DFT results

Compound & Symmetry & Case & Theory & Cell volume per atom [Å^3/atom] & experiment \\
\hline
La3Al3N2O6 & Cm & +3% uniaxial strain along [010] & PBEsol & 15.1 & - \\
ZrHfO$_4$ & P$\bar{3}$m1, No. 164 & - & LDA & 13.2 & - \\
Cd2SeTe & P3m1 & - & PBE & 33.1 & - \\
CoCuAl$_2$ & Fm$\bar{3}$m, No. 225 & - & PET-OMat-S (machine-learned potential) & 12.4 & - \\
B8 AlP & - & - & GFN1-xTB (tight binding) & 17.6 & - \\
cubic RbPbBr$_3$ & - & - & PBEsol & 40.4 & - \\
Ni6BSi2 & P-62m & +1.6% biaxial strain in the (10-10) plane & PBEsol & 10.2 & unstrained Ni6BSi2 (P-62m): volume = 10.38 Å³/atom (diffraction) \\
Na$_2$LiClBr$_2$ & P3m1, No. 156 & - & PBE & 23.8 & - \\
CdSnO3 & Cm & - & MACE-MPA-0 (machine-learned potential) & 13.0 & - \\
Mg$_2$GaAl$_3$O$_8$ & Cm, No. 8 & -2.4% axial strain in the [010] direction & MACE-MPA-0+D3(BJ) (machine-learned potential) & 10.1 & - \\
Ga7AlSb8 & Pmm2 & -0.8% biaxial strain in the (001) plane & PBEsol & 28.4 & - \\
LiPSe2 & Cc & - & PBE & 22.0 & - \\
WMoO$_6$ & P4cc, No. 103 & -0.5% (100) biaxial strain & PBE & 13.8 & - \\
zinc-blende BeSe & F$\bar{4}$3m, No. 216 & - & PBE+D3(BJ) & 16.7 & - \\
Nb2O5 & I4/mmm & - & PBEsol & 18.7 & Nb2O5 (C2/c): volume = 11.91 Å³/atom (diffraction) \\
MgIn$_3$ & Cmmm, No. 65 & - & PBEsol & 24.0 & - \\